[GGA-PBEsol] RuPt2Ni2Al5 (space group P4mm, no. 99): atomic volume = 13.1 Å^3/atom
[CHGNet 0.3.0 (machine-learned potential)] CaYB2S6 (space group R-3), at 1.5 GPa: atomic volume = 21.8 Å^3/atom
[EAM (force field)] MoW2Al6 (space group C222, no. 21), under 6 GPa pressure: atomic volume = 15.7 Å^3/atom
[LDA] HfMnCoSn (space group F-43m, no. 216): atomic volume = 14.2 Å^3/atom
[MACE-MPA-0 (machine-learned potential)] NpCuNO (space group P4/nmm, no. 129): atomic volume = 12.2 Å^3/atom
[SevenNet-l3i5 (machine-learned potential)] CrIr3 (space group Cmcm, no. 63): atomic volume = 13.8 Å^3/atom
[GGA-PBEsol] Ti3Nb2C4 (space group C2/m): atomic volume = 11.4 Å^3/atom
[PET-OMat-S (machine-learned potential)] Nb2CrMn3Ru6 (space group C2/m, no. 12): atomic volume = 14.3 Å^3/atom
[MACE-MPA-0+D3(BJ) (machine-learned potential)] MgSnO2 (space group I4mm): atomic volume = 17.0 Å^3/atom
[r²SCAN] In4Al2NSb5 (space group Pm): atomic volume = 29.3 Å^3/atom
[r²SCAN] Sc3Ti5P8 (space group R-3m): atomic volume = 16.6 Å^3/atom
[GGA-PBEsol] Hf4ZrRh (space group P4/mmm): atomic volume = 20.0 Å^3/atom
[revTPSS] Ca3SbBrCl2 (space group P4/mmm): atomic volume = 31.1 Å^3/atom
[LDA] HgBe3S3Se (space group Pmm2): atomic volume = 16.8 Å^3/atom
[GGA-PBEsol] In6GaN2Sb5 (space group R3m, no. 160): atomic volume = 28.1 Å^3/atom
[GGA-PBEsol] Sc3SnP2 (space group P63/mmc): atomic volume = 20.1 Å^3/atom
[HSE] monoclinic Ba2BiTaO6: atomic volume = 15.7 Å^3/atom
[r²SCAN] MgAuSn2 (space group Cmcm): atomic volume = 23.3 Å^3/atom
[MACE-MPA-0+D3(BJ) (machine-learned potential)] Cl (space group Pbca, no. 61), under 8 GPa pressure: atomic volume = 20.2 Å^3/atom; vs observed: Cl (Cmce) at ambient pressure: volume = 28.86 Å³/atom (113 K, diffraction)
[r²SCAN] HfNbF6 (space group Fm-3m, no. 225): atomic volume = 17.7 Å^3/atom
[PET-OMat-S (machine-learned potential)] ordered TiSi0.5Ge0.5 (space group C2/m, no. 12), ε_biax = -0.5% in the (100) plane: atomic volume = 15.4 Å^3/atom
[MACE-MPA-0 (machine-learned potential)] Pb2Cd3SeTe4 (space group I4mm, no. 107), under 4.5 GPa pressure: atomic volume = 28.2 Å^3/atom
[GGA-PBEsol] Zn7S5SeTe (space group R3m, no. 160), uniaxial [0001] strain of +0.5%: atomic volume = 20.9 Å^3/atom
[GGA-PBEsol] FeCoAl2 (space group P4/mmm, no. 123): atomic volume = 11.4 Å^3/atom